DFT results

Formula; Space group; System; Functional; Remark; ω_max(Γ) [cm⁻¹]; measured
ordered Hf0.25Ti0.25Zr0.5Se2; No. 121; -; MACE-MPA-0 (machine-learned potential); without LO-TO splitting; 239; -
LaLuS3; No. 156; -; PET-OMat-S (machine-learned potential); without LO-TO splitting; 279; -
ordered Mg0.5Zn0.5Al2O4; No. 216; -; GGA-PBEsol; without LO-TO splitting; 750; -
La2Ba2CuO6; I4/mmm; -; MACE-MPA-0 (machine-learned potential); without LO-TO splitting; 610; -
ordered ScIn0.5Ga0.5O3; No. 146; -; MACE-MPA-0 (machine-learned potential); without LO-TO splitting; 617; -
V6CuNi; No. 200; -; optB88-vdW; without LO-TO splitting; 318; -
NbW2; No. 139; (001) in-plane biaxial strain of +1.6%; PET-MAD-S 1.6 (machine-learned potential); without LO-TO splitting; 228; -
Bi2SSeTe; -; 2D form, both in-plane lattice constants changed by -1.5%; PET-OMat-S (machine-learned potential); without LO-TO splitting; 226; -
anatase TiO2; I41/amd; -1% biaxial strain in the (100) plane; GFN1-xTB (tight binding); without LO-TO splitting; 547; unstrained TiO2 (anatase, I41/amd): highest zone-centre phonon 639 cm⁻¹ (powder, Raman)
magnesium iodide (MgI2); -; 2D form; GGA-PBE; without LO-TO splitting; 298; -
zirconium nitride (ZrN); No. 194; (0001) in-plane biaxial strain of +1.6%; GGA-PBEsol; without LO-TO splitting; 636; -
wurtzite zinc telluride; No. 186; uniaxially strained by -2% along [0001]; GGA-PBEsol; without LO-TO splitting; 191; unstrained ZnTe (zinc blende, F-43m): highest zone-centre phonon 177 cm⁻¹ (single crystal, 300 K, off-resonance Raman)